ZnV₂O₆ (space group C2); EV93; calculated band gap: 2.65 eV; vs experiment: ZnV2O6 (C2/m): band gap = 2.09 eV (powder, diffuse reflectance)
MgTiPtPd (space group F4̄3m); HSE06; calculated band gap: 0.00 eV
Ti₃S₃Se₂Te (space group R3), at 1 GPa; HSE06+D3(BJ); calculated band gap: 0.00 eV
monoclinic ZrO₂, at 15 GPa; HSE06; calculated band gap: 5.93 eV; vs experiment: ZrO2 (monoclinic, P21/c) at ambient pressure: band gap = 5.83 eV (direct)
NiPtGe (space group F4̄3m), on the lattice of PdPtGe; LDA; calculated band gap: 0.00 eV
BaZnO₂ (space group Cmcm); PBEsol+D3(BJ); calculated band gap: 2.37 eV
ordered PdS₀.₅Se₀.₅ (space group P4̄m2); rSCAN; calculated band gap: 0.00 eV
Si₃C₂ (space group Cm), +1.6% biaxial strain in the (001) plane, other dimensions held; HSE06; calculated band gap: 0.00 eV